PBEsol predicts that intermetallic Pt$_2$AuZn (P4/mmm, tetragonal) has an average volume per atom of 15.1 Å^3/atom.
PBEsol predicts that intermetallic Nb$_6$TlIn (Pm$\bar{3}$, cubic) (periodic 1/1 multilayer) has an average volume per atom of 18.3 Å^3/atom.
r2SCAN gives IrGe (iridium germanide) (P6$_3$/mmc, hexagonal) an average volume per atom of 16.2 Å^3/atom. When IrGe (Pnma) is measured, the volume is 15.37 Å³/atom (diffraction).
MACE-MPA-0 (machine-learned potential) gives cubic antiperovskite Ba$_3$SnO an average volume per atom of 33.2 Å^3/atom. In experiments on Ba3SnO (Pm-3m), the volume is 32.34 Å³/atom (diffraction).
PET-MAD-S 1.6 (machine-learned potential) predicts that Pd4TeS (P-3m1) (2 + 2 superlattice) has an average volume per atom of 17.8 Å^3/atom.
MACE-MPA-0 (machine-learned potential) gives HgAsP (R3m, rhombohedral) an average volume per atom of 27.5 Å^3/atom.
r2SCAN gives intermetallic Sr$_4$CuAuBi$_2$ (P4/nmm, tetragonal) (periodic 2/2 multilayer) an average volume per atom of 31.4 Å^3/atom.
HSE06 predicts that Ag4SiGeS2Te4 (Cm) (2 + 2 superlattice) has an average volume per atom of 27.6 Å^3/atom.
r2SCAN gives HfZrN2O (I4mm) an average volume per atom of 17.5 Å^3/atom.
r2SCAN gives Fe3Cd (Pm-3n) an average volume per atom of 14.2 Å^3/atom.
EAM (force field) gives intermetallic Zr$_4$Ag (I4/mmm, tetragonal) an average volume per atom of 22.1 Å^3/atom.
SevenNet-l3i5 (machine-learned potential) gives Ta2Pd (I4/mcm) an average volume per atom of 17.8 Å^3/atom.